Computed values

At the r2SCAN+D3(BJ) level, OsO₂F₄ in No. 169 (biaxially strained by +0.5% in the (0001) plane) shows a volume of 13.6 Å³/atom.
At the GLLB-SC level, InS in Pnnm shows an electron effective mass of 0.39 m_e. Experimentally, InS (Pnnm) has an electron mass of 0.4 m_e (orthorhombic).
According to DFT (LDA), Sc₄SnGeSe₂ in No. 10 has a volume of 20.3 Å³/atom.
According to HSE06+D3(BJ), C₅H₄N₂O₃S₂ in No. 2 has a computed band gap of 3.10 eV.
At the hybrid DFT (HSE06) level, CsRbLa₂O₄ in No. 187 (-1% uniaxial strain parallel to [1-100]) shows a computed band gap of 4.40 eV.
According to r2SCAN+D4, C2H12N12O4 in C2/c (at 1 GPa) has a volume of 8.6 Å³/atom. In the lab, C2H12N12O4 (C2/c) at ambient pressure shows a volume of 9.21 Å³/atom (173 K, diffraction).
According to DFT (r2SCAN), K₄Cd₄As₂BiSb in No. 107 (lattice parameters set to K₄Mg₄As₂BiSb values) has a computed smallest direct gap of 0.427 eV.
According to DFT (PBEsol), Ga2PAs in Cm (+3% biaxial strain in the (010) plane) has a computed band gap of 0.46 eV. When unstrained GaP0.5As0.5 (alloy, F-43m) is measured, the band gap is 2.05 eV.